Formula & Symmetry & Case & measured & Theory & Result \\
\hline
V2CAs2 & R-3m & sheet, 1 layer & - & r²SCAN+D3(BJ) & cleaving energy 0.54 J m⁻² \\
chalcopyrite MgSiAs2 & - & Ge_Si, 1 in 16 & undoped MgSiAs2 (I-42d): optical gap 1.83 eV (at an unstated temperature) & N12-SX & calculated largest eigenvalue gap in the neighborhood of the Fermi level 1.933 eV; calculated energy gap between occupied and unoccupied states 1.933 eV \\
β-U2N3 (0001) & - & 11.3 Å film & - & PBEsol+SOC & net spin moment 0.51 μB per atom \\
Sc3GaO & P63/mmc & In substituting for Ga, 1 in 6 & - & r²SCAN+SOC & density of electronic states g(E) within roughly 0.4 eV on either side of the Fermi level 0.779 states/eV per atom \\